Mg2SSe6Si, sheet, biaxial in-plane strain ε = -0.75% / DFT (PBE) (remark: doubtful: the cells may differ in a second way, such as a distortion that only some of them made, so their differences needn't come from the stated change) / E(ε) − E(0) 27.36 meV atom⁻¹ / avg. in-plane σ2D (tension > 0) 1.921 N/m
L12 Ni3Ge (Pm-3m) / DFT (LDA) (remark: doubtful) / average DOS within approximately ±0.2 eV of the Fermi level 0.449 states/eV per atom
Si8Ta3Zr (Cm) / DFT (PBEsol) / average DOS within approximately ±0.4 eV of the Fermi level 0.424 states/eV per atom
Cr4OS3Br4 (Pmm2) / DFT (LDA) / net magnetization 1.00 μB per atom
H2HgKS2 (P-4m2), at a pressure of 8 GPa / PBE+D3(BJ) / average DOS within approximately ±0.2 eV of the Fermi level 0.244 states/eV per atom
B3InN4 (C2/m) / r²SCAN+rVV10 / effective mass of electrons 0.77 m0
B4GaP5 (Cm) / PET-OMat-S (machine-learned potential) / lowest zone-center optical phonon frequency (negative if imaginary) 119.3 cm⁻¹
O6Pb2SnTi (P2_1/c) / DFT (PBEsol) / shortest bond length from Pb to its first coordination sphere 2.533 Å / distance from Pb to its farthest first-shell neighbor 2.836 Å
Cs4Ge3S3 (Fmm2), at a pressure of 1.5 GPa / DFT (PBEsol) / average DOS within approximately ±0.2 eV of the Fermi level 0.271 states/eV per atom
CeCu2LaSn2 (P-3m1), (11-20)-plane biaxial strain: +3% / DFT (PBEsol) / net magnetization 0.15 μB per atom
HfVCN (R3m) / DFT (r2SCAN) / average DOS within approximately ±0.2 eV of the Fermi level 0.441 states/eV per atom / mean Fermi speed 4.080 10⁵ m/s
CdZn2O3 (P63mc) / DFT (r2SCAN) / elastic constant C33 217.6 GPa / elastic constant C44 20.71 GPa / Voigt-Reuss-Hill Poisson ratio ν_VRH 0.396 / longitudinal wave speed cL in a polycrystal 5.230 km s⁻¹ / polycrystalline transverse sound velocity 2.173 km s⁻¹ / ΘD (elastic) 309.9 K
CrF3NaO (P2_1) / PBE+U / maximum atom-resolved spin moment 2.340 Bohr magnetons
N3W2Zr (P3m1), same cell size and shape as W2MoN3 / r²SCAN+D3(BJ)+SOC / average DOS within approximately ±0.4 eV of the Fermi level 0.441 states/eV per atom
AlC2Ta3 MAX phase, (10-10)-plane biaxial strain: +1.5% / SevenNet-0 (machine-learned potential) / E(ε) − E(0) 5.392 meV atom⁻¹ / average in-plane stress (tensile positive) 4.279 GPa
InAl3 (P-6m2) / WC (remark: without LO-TO splitting) / ω_max(Γ) 298 cm⁻¹
SiSn (Pmma), (100)-plane biaxial strain: -1.2% / DFT (PBEsol) / E(ε) − E(0) 3.519 meV atom⁻¹ / average in-plane stress (tensile positive) -1.676 GPa
N3Ti2Zr (C2/m), Immm configuration / DFT (r2SCAN) / V/N 10.5 Å3/atom
AuMg (P6_3/mmc) / DFT (LDA) / V/N 19.8 Å3/atom [measured: AuMg (Pm-3m): volume 17.48 Å³/atom (diffraction)]
Na2TaNbO6 (R-3) / DFT (LDA) (remark: doubtful) / hole eff. mass (directional harmonic avg.) 3.836 m0
V2Sn3S8Se2 (P3m1) / DFT (r2SCAN) / net magnetization 0.14 μB per atom
SSe3Sn2 (P3m1) / PBE+D3(BJ) / formation enthalpy -0.41 eV atom⁻¹
Ge2Te5Y2 (P-3m1) / rVV10 / lowest zone-center optical phonon frequency (negative if imaginary) -43.86 cm⁻¹
Ge3Si7 (Cm), strained +3% in shear between [001] and [010] / SevenNet-0 (machine-learned potential) / E(ε) − E(0) 2.096 meV atom⁻¹ / shear stress component 1.060 GPa
PbSe2Te2Zn3 (Pm) / DFT (PBE) / effective mass of electrons 0.35 m0
HfMo2O8Zr (C222) / SCAN / calculated energy gap 0.00 eV
KO3V (Pbcm) / PBE+U / lattice parameter a 5.392 Å / b lattice parameter 10.89 Å / cell length c 5.782 Å [measured: a = 5.176, b = 10.794, c = 5.68 Å (diffraction, on the paper's own axes)]
In2LaNi (Cmmm) / DFT (PBEsol) / lattice parameter a 4.506 Å / b lattice parameter 18.64 Å / cell length c 4.393 Å / mass density 7.692 g/cc / average nearest-neighbor distance ⟨dNN⟩ 2.744 Å
wurtzite InN (P63mc) / DFT (PBEsol) / V/N 15.5 Å3/atom [measured: volume 15.39 Å³/atom (diffraction)]
C2MoSi (P3m1) / DFT (r2SCAN) / formation enthalpy 0.21 eV atom⁻¹
BiSb (R3m) / PET-OMAD-S (machine-learned potential) / Hill shear modulus 22.00 GPa / Young's modulus (Voigt–Reuss–Hill average) 55.75 GPa / elastic constant C11 76.50 GPa / elastic constant C12 25.08 GPa / elastic constant C13 27.30 GPa / elastic constant C33 51.66 GPa
MnFePt6 (P4/mmm) / PET-OMat-S (machine-learned potential) / incompressibility 194 GPa